Crystal; Symmetry; Case; Theory; Computed VBM–CBM gap [eV]; experiment
CdSeO3 (cadmium selenite); No. 14; -; GW (G0W0 from r2SCAN); 6.01; -
Rb3Au3Sb2; R-3m; -; DD-r2SCANH with spin-orbit coupling; 1.71; -
wurtzite magnesium sulfide; No. 186; -; HSE; 4.53; -
LiCo2F7; C2/c; -; r2SCAN+U; 2.49; -
ThCuGa; No. 186; -; r²SCAN; 0.00; -
Mn6Fe3Sb8; C2; -; r²SCAN; 0.00; -
TlSnF3; R-3; -; r2SCAN+rVV10; 2.96; -
Cd(OH)2 (cadmium hydroxide); No. 157; -; r2SCAN+D4; 2.17; Cd(OH)2 (P-3m1): band gap = 4.45 eV (nanostructure, 40 nm, optical absorption)
Ba2YBSe5; No. 2; -; r2SCAN+rVV10; 1.83; -
KFePdF6; P4mm; -; HSE; 1.68; -
BaIn2Po4; I422; start: r²SCAN; GW (G0W0 from r2SCAN); 1.10; -
Ag5I4Br; No. 71; -; r2SCAN+rVV10; 1.21; -
TlLaHf2S6; No. 31; -; HSE; 1.76; -
CaLaH5; No. 123; -; r2SCANh; 1.58; -
V4Sb2H; No. 139; -; GGA-PBEsol; 0.00; -
Pb2(HF2)(PF6)F2; P-1; -; HSE; 6.97; -
Mn2VO4; No. 76; -; r2SCAN+U; 0.93; -
polar orthorhombic zirconia; -; -; HSE; 5.54; ZrO2 (phase not stated): band gap = 5.68 eV
Sr2SnWO6; No. 4; NSP calculation; r2SCAN+U; 2.19; -
Lu2BeO4; No. 11; -; HSE; 5.60; -
LiBO2 (lithium metaborate); No. 14; -; DD-r2SCANH; 9.90; optical gap = 7.56 eV (vacuum-UV transmission cutoff)
AgCo3CrSe5; No. 160; -; r²SCAN; 0.36; -
K2ZnO2; No. 72; -; HSE; 3.72; -
Co5H; No. 87; -; GGA-PBE; 0.00; -
OsO2; Pnma; -; r²SCAN; 0.17; -
CsBiO2; No. 15; -; HSE; 3.35; -
LiYTi2O6; No. 146; -; HSE; 5.39; -
MnFe2TcO6; No. 2; -; r2SCAN+U; 1.13; -
CaTi2O5; No. 2; -; r²SCAN; 3.57; -
Rb2LuInBr6; No. 4; -; HSE; 4.21; -
Pb2Sb2Te5; No. 164; -; HSE06 with spin-orbit coupling; 0.11; -
Li2BeO2; Fdd2; -; r²SCAN; 7.35; -